First-principles data

monoclinic O$_{4}$ReRu [P2/c, monoclinic] by DFT-r2SCAN -> enthalpy of formation -1.41 eV per atom
rhombohedral Br$_{6}$CoTh [R$\bar{3}$, rhombohedral] by r2SCAN+U -> average volume per atom 31.6 A^3/atom
tetragonal iron monoboride (FeB) [I4$_{1}$/amd, tetragonal] by DFT (LDA) (remark: the magnetic order is undecided) -> largest site-resolved magnetic moment 1.22 μ_B, magnetization 0.95 T, magnitude of the spin polarisation of the Fermi-level density of states 66 %, energetic preference for ferromagnetism over the lowest-lying alternative ordering 5 meV per magnetic atom; vs measured: FeB (Pnma): ordered moment 1.1 μB (for Fe, 4 K, magnetisation), saturation moment per atom 0.549 μB (powder, magnetometry)
tetragonal Fe$_{2}$SnTi$_{2}$ [P4/mbm, tetragonal], double counting: fixed, kelvin: 600 by PBEsol+DMFT at 600 K with a fixed double counting, paramagnetic -> band gap of the paramagnetic state from DMFT 0.0 eV, DMFT mass enhancement 2.0, coefficient of the T-linear electronic heat capacity per formula unit in DMFT 34.6 mJ/(mol K²), largest long-time local moment (z component, paramagnetic DMFT) 0.9 μ_B, maximum instantaneous local moment along a single axis (DMFT) 1.94 μ_B
rhombohedral KLuSe$_{2}$ [R$\bar{3}$m, rhombohedral] by DFT-r2SCAN -> bulk elastic modulus 42 GPa
tetragonal LiN$_{2}$Ti [I$\bar{4}$2d, tetragonal] by DFT-r2SCAN -> calculated energy gap 0.00 eV
USbS [P4/nmm] by DFT-r2SCAN -> enthalpy of formation -1.31 eV per atom
tetragonal K$_{2}$LaNaSb$_{2}$ [P$\bar{4}$m2, tetragonal] by DFT-r2SCAN -> average volume per atom 38.9 A^3/atom
cubic NbSiTc$_{2}$ [Fm$\bar{3}$m, cubic] by DFT-r2SCAN -> enthalpy of formation -0.50 eV per atom
tetragonal KMn$_{3}$O$_{4}$ [I$\bar{4}$, tetragonal] by r2SCAN+U -> largest site-resolved magnetic moment 4.02 μ_B, magnetization 0.43 T, energetic preference for ferromagnetism over the lowest-lying alternative ordering -69 meV per magnetic atom
cubic magnesium iron hydride (Mg$_{2}$FeH$_{6}$) [Fm$\bar{3}$m, cubic] by PBEsol, harmonic -> minimum PBEsol ω$_{opt}$ at Γ (< 0 if imaginary) 220 1/cm, highest Γ-point phonon frequency without LO-TO splitting (PBEsol) 1920 1/cm, lowest phonon frequency at cell-doubling q-points (PBEsol, negative if imaginary) 152 1/cm, largest imaginary phonon frequency from PBEsol (shown as negative, 0 if none) 0 1/cm, upper edge of the PBEsol phonon spectrum 1953 1/cm, ⟨ω$_{ph}$⟩ from PBEsol 833 1/cm; vs measured: highest zone-centre phonon 1873 cm⁻¹ (Raman and inelastic neutron scattering)
hexagonal Pb$_{3}$Zr$_{5}$ [P6$_{3}$/mcm, hexagonal] by DFT-r2SCAN -> ρ$_{calc}$ 9.47 g/cm3, cohesive energy of the solid 4.99 eV per atom, D(E$_{F}$) 0.55 per eV per atom
tetragonal GeLiRu [P4/nmm, tetragonal] by DFT-r2SCAN -> average volume per atom 16.5 A^3/atom
hexagonal Gd$_{2}$Pb [P6$_{3}$/mmc, hexagonal] by DFT-PBE -> average volume per atom 29.6 A^3/atom
tetragonal BaFeH$_{8}$ [I$\bar{4}$m2, tetragonal] by DFT-HSE06 -> net spin moment 0.00 μB per atom
NbSiSb [P4/nmm] by r2SCAN+rVV10 -> enthalpy of formation -0.49 eV per atom
orthorhombic AsCa$_{2}$LaO$_{6}$ [Cmc2$_{1}$, orthorhombic] by DFT-r2SCAN -> net spin moment 0.00 μB per atom
monoclinic Fe$_{3}$Mo$_{2}$O$_{11}$Tl$_{2}$ [C2, monoclinic] by DFT-r2SCAN -> calculated energy gap 0.00 eV
orthorhombic GeSiTi [Cmcm, orthorhombic] by DFT-PBE -> average volume per atom 15.4 A^3/atom
SrCoGe2O6 [P-31m] by r2SCAN+U (remark: the magnetic order is undecided) -> net spin moment 0.30 μB per atom
triclinic ClGe$_{2}$HS$_{4}$ [P1, triclinic] by r2SCAN+D4 -> ρ$_{calc}$ 2.48 g/cm3, energy relative to competing phases 23 meV per atom
rhombohedral RbSmTe$_{2}$ [R$\bar{3}$m, rhombohedral] by r2SCAN+rVV10 -> average volume per atom 38.2 A^3/atom
thortveitite-type cobalt pyroarsenate by DFT-r2SCAN -> net spin moment 0.00 μB per atom
tetragonal lanthanum niobate (LaNbO$_{4}$) [I4$_{1}$/amd, tetragonal], temperature: 1200 by PET-MAD corrected by r2SCAN, by classical dynamics at 300 K -> α$_{L}$(300 K) from MD with a DFT-corrected MLIP 4.3 ppm/°C